Simulation summary

orthorhombic GeSe, ultrathin sheet, 2 layers thick | PW91 | ionization potential: 4.6 eV [experiment: GeSe (orthorhombic (GeS-type, Pnma)): ionisation energy 5.47 eV (photoemission)]
Sc2InAlN4 (11-20) surface (space group R-3m, rhombohedral), film thickness 6.3 Å | DFT (PBEsol) | mean distance to the nearest neighbour: 2.030 Å | distance between the film's outermost nuclei: 4.854 Å | shortest distance between two atoms: 1.891 Å
WMoAl10 (space group P312, trigonal), neutral W antisite on the Al site (W_Al) (site 4 of 5), periodic cell with 36 atoms | DFT (LDA) | density of states within about 0.4 eV of the Fermi level: 0.293 states/eV per atom
ZrS2 (001) surface (space group P2_1/c, monoclinic), film thickness 12.4 Å | AM05 (remark: doubtful: it includes the strain energy of another functional's geometry) | surface energy: 0.8 J/m²